cubic gold (Fm-3m, #225) by PBEsol → volume 17.3 A^3/atom; vs experimental value: volume = 16.88 Å³/atom (293 K, diffraction)
monoclinic SnPtCo2O4 (C2/m, #12), -0.8% (001) biaxial strain by PBEsol → distance from Co to its farthest first-shell neighbor 1.910 Å, relative change in the (001) interplanar spacing 0.788 %
antiperovskite Mn3GaC by r²SCAN → magnetic moment 1.70 μB per atom; vs experimental value: saturation moment per atom = 0.852 μB (cubic perovskite, ferromagnetic cubic phase)
orthorhombic germanium (Cmcm, #63) by PBE → isotropic shear modulus μ (Hill approximation) 33.66 GPa, Hill Young's modulus E_H 82.22 GPa, ν_H 0.222, Vickers hardness H_V from an empirical formula 5.082 GPa, longitudinal sound velocity v_l (polycrystalline) 4.512 km s⁻¹; vs experimental value: Ge (Fd-3m): shear modulus = 54.6 GPa, Young's modulus = 132 GPa, Poisson's ratio = 0.207 (isotropic average of measured elastic constants), microindentation hardness = 7.644 GPa, longitudinal speed of sound = 5.18 km/s (293 K)
trigonal Cu2MgSiO4 (P-3m1, #164) by PBE → volume 11.0 A^3/atom
tetragonal Ba2ScTaO6 (P4/mmm, #123), -2.4% (001) biaxial strain by r²SCAN → calculated energy band gap 1.49 eV; vs experimental value: unstrained Ba2ScTaO6 (Fm-3m): band gap = 4.66 eV (powder, diffuse reflectance)
monoclinic AgInSn2 (C2/m, #12) by PET-OMAD-S (machine-learned potential) (remark: doubtful; without LO-TO splitting) → top zone-centre optical mode 132 cm^-1
TaMoS3Se (P3m1), +1% biaxial strain in the (0001) plane by rev-vdW-DF2 → volume 19.8 A^3/atom
tetragonal silver iodide (P4/nmm, #129) by PBE+D3(BJ)+SOC → calculated E_g^dir 0.912 eV; vs experimental value: AgI (wurtzite, P63mc): band gap = 2.8 eV (300 K)
monoclinic InGaAl2O6 (Cm, #8), +3% (100) biaxial strain by MACE-MPA-0 (machine-learned potential) → volume 11.6 A^3/atom
CaIn2Si2 (P4mm), +1.5% uniaxial strain along [001], other dimensions held by PET-OMat-S (machine-learned potential) → strain-induced change in total energy 0.954 meV atom⁻¹, applied uniaxial stress (σ > 0 for tension) 0.726 GPa
rhombohedral Co3Ir2Si10 (R-3m, #166) by PBE → DOS near E_F (about ±0.4 eV) 0.339 states/eV per atom
In3Ga2AlN6 (Cm) by LDA → calculated E_g^dir 0.552 eV
monoclinic Pb3ZnO4 (Cm, #8), at the lattice parameters of Sn3ZnO4 by HSE06@PBE → calculated energy band gap 1.67 eV
orthorhombic Cu2MnSn (Cmcm, #63), (100) plane strained biaxially by -2.25%, remaining dimensions unchanged by WC → DOS near E_F (about ±0.2 eV) 0.505 states/eV per atom, spin polarisation in the vicinity of the Fermi level -24.92 %, largest single-site spin moment (m_max) 3.328 μB; vs experimental value: unstrained Cu2MnSn (Heusler, Fm-3m): ordered moment = 4.1 μB (for Mn)
monoclinic SnSi3C4 (Cm, #8) by PW91 → effective mass of electrons 0.37 m0
cubic CdZnGa4O8 (F-43m, #216) by PBEsol → lattice parameter along the a axis 8.503 Å, volumetric mass density 6.316 g cm⁻³, average distance from each atom to its closest neighbor 2.005 Å, shortest O nearest-neighbour distance 1.985 Å, distance from O to its farthest first-shell neighbor 2.102 Å
fluorite CdF2 (Fm-3m), on the lattice of CaF2 by r²SCAN → lowest optical phonon frequency at Γ (imaginary shown as negative) 205.0 cm^-1, orientationally averaged electronic relative permittivity ε_r,∞ 2.646, zero-frequency electronic refractive index (directional average) 1.627, birefringence (n_e − n_o) 0.000; vs experimental value: unstrained CdF2 (Fm-3m): refractive index = 1.56 (at 589 nm, 298 K); unstrained CdF2 (fluorite, Fm-3m): electronic permittivity = 2.4 (80 K)
cuprite (cuprous oxide), uniaxial [110] strain of -1% by MACE-MPA-0 (machine-learned potential) → volume 13.2 A^3/atom; vs experimental value: unstrained Cu2O (Pn-3m): volume = 12.97 Å³/atom (diffraction)
Y2Zr2O7 (Fd-3m), -2.4% biaxial strain in the (001) plane by PBEsol → effective mass of electrons 0.70 m0
KLi7Fe2O6 (C2/m) by PBE+U → largest single-site spin moment (m_max) 3.650 μB
rhombohedral BaFe2HfO6 (R32, #155) by PBE (remark: not the ground state) → formation enthalpy -2.02 eV/atom
Li2TiGeO5 (P4/nmm), at 10 GPa by PBEsol (remark: doubtful) → effective mass of electrons 1.47 m0
monoclinic BaCaHf2O6 (Pm, #6), uniaxial [010] strain of +0.75% by PBEsol → distance from Ba to its farthest first-shell neighbor 3.077 Å, strain averaged over the two transverse directions -0.214 %